Calculated properties

1. FeIrNaO6Sr (#146), pH: 13: a Pourbaix diagram (r2SCAN+U, with tabulated energies of ions and oxides) ΔG_pbx (pH 13, 1.5 V) 0.08 eV/atom, dissolved plus gaseous atom fraction on an O- and H-free basis (pH = 13, E = 1.5 V) 75 %, PBR based on oxygen-containing solid products (pH 13, 1.5 V) 0.2